Calculated properties

compound & symmetry & case & theory & remark & result & observed \\
\hline
Ba2Sr2MoRuO8 & Amm2 & (001)-plane biaxial strain: -1% & SevenNet-l3i5 (machine-learned potential) & - & mean atomic volume 15.2 Å3/atom & - \\
Pb2NbSnO6 & I4/m & - & DFT-r2SCAN & - & N(E) within ~0.2 eV of E$_{F}$ 0.571 states/eV per atom & - \\
TiCoSi & P-62m & +0.5% biaxial strain in the (0001) plane & SevenNet-0 (machine-learned potential) & without LO-TO splitting & highest-frequency Γ mode without LO–TO splitting 394 1/cm & - \\
NaAg$_{2}$NbTe$_{4}$ & I$\bar{4}$2m, #121 & - & DFT-PBEsol & - & ρ$_{calc}$ 5.315 g/cm³; mean distance to the closest neighbouring atom 2.700 angstrom; a-axis length 6.686 angstrom; lattice constant c 11.77 angstrom; ⟨d$_{NN}$⟩ (Nb site, 4-fold coordination) 2.606 angstrom & - \\
HfSnS$_{4}$ & Pc, #7 & - & SevenNet-l3i5 (machine-learned potential) & - & G$_{H}$ 25.24 GPa; Hill-averaged Young's modulus 66.00 GPa; Voigt-Reuss-Hill Poisson ratio ν$_{VRH}$ 0.307; aggregate compressional wave velocity V$_{P}$ 4.009 km s⁻¹; v$_{t}$ (polycrystal) 2.115 km s⁻¹; Debye temperature Θ$_{D}$ from the average sound velocity 255.7 K & - \\
cubic yttrium sesquioxide & Ia$\bar{3}$, #206 & - & DFT-PBE & - & ΔH$_{f}$ -3.55 eV atom⁻¹ & formation enthalpy = -1906.7 kJ/mol \\
Bi2VAsO8 & I-4 & +0.8% biaxial strain in the (110) plane & DFT-PBEsol & doubtful & conduction-band effective mass 2.31 mₑ & - \\
lead tin tetrafluoride & C222$_{1}$, #20 & starting from the C2221 structure, form 1 & WC & - & theoretical electronic band gap 3.07 eV & PbSnF4 (fluorite, Fm-3m): band gap = 3.5 eV (quenched to room temperature) \\
MoSSe & - & freestanding sheet, -2% equibiaxial in-plane strain & Stillinger-Weber (force field) & - & lowest Γ-point phonon frequency excluding acoustic modes (imaginary reported as negative) 202.3 1/cm & - \\
KSbSTe & Pmm2, #25 & - & DFT (LDA) & doubtful: it includes the strain energy of another functional's geometry & ΔH$_{f}$ -0.40 eV atom⁻¹ & - \\
In3Al5N8 & P3m1 & +3% uniaxial strain along [0001] & DFT-PBEsol & - & strain energy 9.629 meV atom⁻¹; uniaxial stress (tension positive) 8.639 GPa & - \\
La$_{2}$Au$_{4}$CdGe & R$\bar{3}$m, #166 & - & PET-OMat-S (machine-learned potential) & - & mean atomic volume 23.5 Å3/atom & - \\
WC-type niobium(III) nitride & P$\bar{6}$m2, #187 & - & DFT-r2SCAN & - & ρ$_{calc}$ 8.174 g/cm³; mean distance to the closest neighbouring atom 2.230 angstrom; a-axis length 2.953 angstrom; lattice constant c 2.876 angstrom; shortest interatomic distance involving Nb 2.230 angstrom & a = 2.95 Å (WC type, Nb-rich limit of homogeneity range); NbN (cubic, Fm-3m): density = 8.36 g/cm³ (theoretical (X-ray) density) \\
disilver telluride & F$\bar{4}$3m, #216 & under 0.5 GPa pressure & revPBE & - & theoretical electronic band gap 0.00 eV & Ag2Te (P21/c) at ambient pressure: band gap = 0.01 eV (absorption derived from THz-to-UV reflectivity) \\
YGa2N3 & Immm & - & DFT (LDA) & - & conduction-band effective mass 0.13 mₑ & - \\
FeAu2Ni & P4/mmm & - & PET-OMat-S (machine-learned potential) & not the ground state & G$_{H}$ 35.30 GPa; Hill-averaged Young's modulus 98.13 GPa; stiffness matrix element C11 195.6 GPa; stiffness matrix element C12 111.5 GPa; stiffness matrix element C13 140.7 GPa; stiffness matrix element C33 159.4 GPa & - \\
SrCdF4 & P4/mmm & on the lattice of SrPbF4 & DFT-PBEsol & - & mean distance to the closest neighbouring atom 2.496 angstrom; ⟨d$_{NN}$⟩ (Cd site, 8-fold coordination) 2.482 angstrom & - \\
AgCuCl$_{2}$ & P3m1, #156 & (0001) plane strained biaxially by +2.4% & DFT-PBE & - & lowest Γ-point phonon frequency excluding acoustic modes (imaginary reported as negative) 14.03 1/cm & - \\
elpasolite cesium lithium lanthanum chloride & - & - & DFT-HSE06 & - & theoretical electronic band gap 6.35 eV & - \\
NaLaZr$_{2}$O$_{6}$ & Amm2, #38 & - & GW (G0W0 from PBE) & - & theoretical minimum vertical band gap 5.464 eV & - \\
Ho$_{2}$Fe$_{17}$C & C2/m, #12 & - & DFT-PBE & - & mean atomic volume 12.9 Å3/atom & - \\
In6GaAlP8 & Pm & - & DFT-PBEsol & - & conduction-band effective mass 0.11 mₑ & - \\
manganous sulfide & P6$_{3}$/mmc, #194 & - & DFT-PBE & - & a-axis length 3.545 angstrom; lattice constant c 5.931 angstrom; ρ$_{calc}$ 4.478 g/cm³; mean distance to the closest neighbouring atom 2.527 angstrom; smallest first-neighbour distance of manganese 2.527 angstrom; distance from Mn to its farthest first-shell neighbor 2.527 angstrom & MnS (cubic, Fm-3m): density = 3.99 g/cm³ (theoretical density) \\
HfSnS$_{2}$Se$_{2}$ & P3m1, #156 & (0001) plane strained biaxially by -1% & r2SCAN+rVV10 & - & theoretical minimum vertical band gap 1.367 eV & - \\